With HSE06, we obtain for C2Ta2TiW [P3m1] a DOS near EF (about ±0.2 eV) of 0.170 states/eV per atom.
With PBEsol, we obtain for Ca2GaO6Pt [R-3] a DOS near EF (about ±0.2 eV) of 0.500 states/eV per atom.
With BEEF-vdW, we obtain for PdSi2Ta2 [Immm] a V/N of 15.3 Å³ per atom.
With HISS, we obtain for B3 OZn a theoretical direct band gap of 3.348 eV. Experimentally, OZn (F-43m) has a band gap of 3.27 eV (zinc blende).
Calculations on Sn2TiO4 [P42/mbc] with CHGNet 0.3.0 (machine-learned potential) yield a V/N of 15.8 Å³ per atom.
With PBEsol, we obtain for BaF6Ir [R-3m] ((11-20) biaxial strain, ε = +1.5%) a total magnetic moment per atom of 0.12 Bohr magnetons per atom.
Calculations on Cd4MgTe5 [Imm2] with PBEsol yield an E_f of -0.47 eV atom⁻¹.
Calculations on ordered In0.75Al0.25P0.5As0.5 [Cmm2] with r2SCAN (remark: without LO-TO splitting) yield an ω_max(Γ) of 385 cm-1.
Calculations on CuPtSb [F-43m] with PBEsol yield an E_f of -0.19 eV atom⁻¹.
Calculations on SrMg2Ti2O7 [Imm2] (-2% uniaxial strain along [100]) with HSE06 yield a theoretical band-gap energy of 3.85 eV.
Calculations on Zn2SnSiAs3P [P1] with HSE06 yield a V/N of 22.8 Å³ per atom.
Calculations on Co2Nb [Fd-3m] with PBEsol yield a V/N of 12.2 Å³ per atom. As measured, it has a volume of 12.95 Å³/atom (diffraction).
Calculations on F6SrV [R-3m] (ε_biax = +2% in the (11-20) plane, all other strains zero) with r2SCAN yield a softest optical mode frequency at q = 0 (negative if unstable) of -224.8 cm-1.
Calculations on Hf2Pb [I4/mmm] with r2SCAN+SOC yield a DOS near EF (about ±0.2 eV) of 0.486 states/eV per atom and a mean magnitude of the group velocity on the Fermi surface of 3.533 10⁵ m/s.
Calculations on AsCu3SSe3 [R3m] (pressurized to 1 GPa) with PBEsol yield a V/N of 19.9 Å³ per atom.
Calculations on CuC2N3 [Cmcm] (+2% biaxial strain in the (010) plane, other dimensions held) with HSE06+D3 (remark: without LO-TO splitting) yield an ω_max(Γ) of 2494 cm-1. Experiment gives unstrained CuC2N3 (Cmcm) a highest zone-centre phonon of 2294 cm⁻¹ (powder, Raman and infrared spectroscopy).